## MgAl$_2$SiO$_6$ in No. 63
DFT-r2SCAN results
bulk modulus: 193 GPa

## Ca$_2$ZrO$_3$ in No. 194
DFT-r2SCAN results
bulk modulus: 153 GPa

## HoRh$_2$P$_2$ in No. 164
DFT-r2SCAN results
bulk modulus: 154 GPa

## ZnBe$_3$Te$_4$ in No. 160
r2SCAN+rVV10 results
bulk modulus: 58 GPa

## rhombohedral diarsenic tritelluride
r2SCAN+D4 results
bulk modulus: 31 GPa
measured: bulk modulus = 37 GPa (295 K, synchrotron powder XRD in a diamond anvil cell)

## ScZr$_2$Ni$_2$ in No. 12
DFT-r2SCAN results
bulk modulus: 113 GPa

## Hg2Te2O7 in C2/c
DFT-r2SCAN results
bulk modulus: 88 GPa

## HgIn$_2$S$_4$ (mercury thioindate) in No. 160
r2SCAN+rVV10 results
bulk modulus: 75 GPa

## Fr3SbTe3 in C2/c
r2SCAN+D4 results
bulk modulus: 12 GPa

## Sn$_3$I$_4$Br$_2$ in No. 43
r2SCAN+rVV10 results
bulk modulus: 13 GPa

## CaY$_{14}$HfON$_{15}$ in No. 51
r2SCAN+rVV10 results
bulk modulus: 174 GPa

## BiSbTe3 in P2/m
r2SCAN+rVV10 results
bulk modulus: 30 GPa